Q: What does PBEsol give for Eu2Cu2In in Immm?
A: The magnetic moment per atom is 2.8 Bohr magnetons per atom.

Q: What does PBEsol give for MgZnSnO4 in Imma?
A: The Debye temperature from elastic constants is 522.0 K.

Q: What does HISS give for Pd7Ni in Fm-3m?
A: The V/N is 15 A^3/atom.

Task: estimate the PBEsol+SOC result for beta-Sn in I41/amd (+1.2% biaxial strain in the (100) plane).
Answer: average DOS within approximately ±0.2 eV of the Fermi level 0.486 states/eV per atom and Fermi velocity averaged over the Fermi surface 12.09 10⁵ m/s

Task: estimate the BEEF-vdW result for CuAu-ordered CuInS2 in P-4m2 (+1.5% biaxial strain in the (110) plane).
Answer: strain energy per atom 1.797 meV atom⁻¹ and average in-plane normal stress (+ tensile, − compressive) 0.905 GPa

Task: estimate the HSE06 result for In4Al3P6As in Cm.
Answer: calculated electronic band gap 2.2 eV

Q: What does PET-OMAD-S (machine-learned potential) give for Rb2Li2SeTe in P4mm?
A: The elastic stiffness c44 is 10.32 GPa, the VRH Poisson's ratio is 0.240, the longitudinal wave speed cL in a polycrystal is 3.138 km s⁻¹, the transverse acoustic velocity vT in polycrystalline form is 1.836 km s⁻¹ and the Debye temperature from elastic constants is 198.3 K.

Measurements on unstrained PbTe (altaite, Fm-3m) find a density of 8.16 g/cm³ (293 K).
Q: What does HSE06 give for lead telluride in P63/mmc (uniaxial strain ε = +1.6% along [11-20])?
A: The unit-cell edge length a is 4.532 Å, the lattice parameter c is 7.879 Å, the D_calc is 7.853 g cm⁻³, the ⟨dNN⟩ is 3.281 Å, the distance from tellurium to the closest atom in its first coordination shell is 3.281 Å and the longest Te bond length in the first coordination shell is 3.288 Å.

Q: What does r2SCAN+D3(BJ) give for Nb3V3C5N in P4/mmm?
A: The average DOS within approximately ±0.4 eV of the Fermi level is 0.548 states/eV per atom.

Q: What does HSE03 give for PdNiAuIn in Pmmm (remark: doubtful)?
A: The Fermi velocity averaged over the Fermi surface is 6.276 10⁵ m/s.

Q: What does PET-MAD-S 1.6 (machine-learned potential) give for La3ZnGa2 in P4/mmm (remark: without LO-TO splitting)?
A: The highest Γ-point phonon frequency is 124 cm^-1.

Task: estimate the LDA result for Zr2InN in R-3m.
Answer: average DOS within approximately ±0.2 eV of the Fermi level 0.435 states/eV per atom and Fermi velocity averaged over the Fermi surface 3.673 10⁵ m/s

Q: What does SevenNet-l3i5 (machine-learned potential) give for KClF2 in R-3m (remark: without LO-TO splitting)?
A: The highest Γ-point phonon frequency is 472 cm^-1.

Q: What does PBEsol give for Au3Cu5 in Cmmm (under biaxial strain of -2.4% in the (001) plane)?
A: The V/N is 13 A^3/atom.

Q: What does r2SCAN give for Y6Co4NiPd in I4/mmm (uniaxial strain ε = -1.2% along [100])?
A: The lattice parameter c is 20.41 Å, the D_calc is 6.582 g cm⁻³, the ⟨dNN⟩ is 2.909 Å, the distance from palladium to the closest atom in its first coordination shell is 2.954 Å, the longest Pd bond length in the first coordination shell is 2.983 Å and the average transverse strain is 0.319 %.

Task: estimate the LDA result for HgZn2S2Te in P3m1.
Answer: Voigt–Reuss–Hill shear modulus 23.33 GPa, Young's modulus (Voigt–Reuss–Hill average) 62.54 GPa, elastic stiffness c11 100.3 GPa, elastic stiffness c12 48.91 GPa, elastic stiffness c13 43.64 GPa and elastic stiffness c33 115.6 GPa

Task: estimate the PET-OMat-S (machine-learned potential) result for InAl2Bi3 in Imm2 (remark: without LO-TO splitting).
Answer: highest Γ-point phonon frequency 263 cm^-1

Q: What does PBEsol give for Hg3STe2 in Cc?
A: The calculated electronic band gap is 0.0 eV.

Q: What does r2SCAN give for Ca2Rh3Ni in R-3m (+1% uniaxial strain along [1-100]) (remark: without LO-TO splitting)?
A: The highest Γ-point phonon frequency is 255 cm^-1.

Q: What does optB88-vdW give for VIr2Ni2 in C2/m (remark: doubtful: the average over energy may be far from the value at the Fermi level itself, and can even change the other way)?
A: The average DOS within approximately ±0.2 eV of the Fermi level is 1.355 states/eV per atom.

In the lab, unstrained Ba2LaRuO6 (P-1) shows a volume of 15.59 Å³/atom (diffraction).
Task: estimate the PBEsol result for Ba2LaRuO6 in P-1 (under biaxial strain of -0.5% in the (100) plane) (remark: not the ground state).
Answer: V/N 15 A^3/atom

Q: What does r2SCAN give for Ni3Sn in P63/mmc (-0.8% biaxial strain in the (10-10) plane) (remark: without LO-TO splitting)?
A: The highest Γ-point phonon frequency is 280 cm^-1.

Q: What does r2SCAN give for NiRhF6 in R-3 (+1.2% biaxial strain in the (0001) plane)?
A: The lowest ω_opt(Γ) (< 0 if imaginary) is 145.4 cm^-1.

Task: estimate the rev-vdW-DF2 result for Hf2PdAl3 in R-3m.
Answer: elastic stiffness c33 264.7 GPa, elastic stiffness c44 78.29 GPa, VRH Poisson's ratio 0.246, longitudinal wave speed cL in a polycrystal 5.248 km s⁻¹, transverse acoustic velocity vT in polycrystalline form 3.047 km s⁻¹ and Debye temperature from elastic constants 391.8 K

Task: estimate the MACE-MPA-0 (machine-learned potential) result for MgIn2TiO6 in R3 (remark: without LO-TO splitting).
Answer: highest Γ-point phonon frequency 645 cm^-1

Task: estimate the r2SCAN result for FrInS2 in C2/c.
Answer: static dielectric constant ε0 9

Task: estimate the PBEsol result for Ru2AlSi in Fm-3m (under uniaxial strain of +1% in the [110] direction, other dimensions fixed).
Answer: average DOS within approximately ±0.2 eV of the Fermi level 0.438 states/eV per atom, Fermi velocity averaged over the Fermi surface 6.011 10⁵ m/s, strain energy per atom 1.626 meV atom⁻¹ and stress along the uniaxial loading direction (positive for tension) 4.064 GPa

Task: estimate the mBEEF result for SrGeAs2O8 in C2/m (remark: doubtful).
Answer: directional harmonic mean hole mass ⟨1/mh*⟩⁻¹ 2.077 m_0

Q: What does r2SCAN give for B2CSe in I-42d?
A: The CBM effective mass is 0.33 m_0.

Task: estimate the vdW-DF-cx result for MgIn2 in R32.
Answer: heat of formation 0.0 eV per atom

Q: What does SOGGA give for AgPSe in Pnma?
A: The average DOS within approximately ±0.4 eV of the Fermi level is 0.156 states/eV per atom.

Task: estimate the r2SCAN+D3(BJ) result for Hg3Se2Te in P3m1 (remark: doubtful: it includes the strain energy of another functional's geometry).
Answer: heat of formation -0.2 eV per atom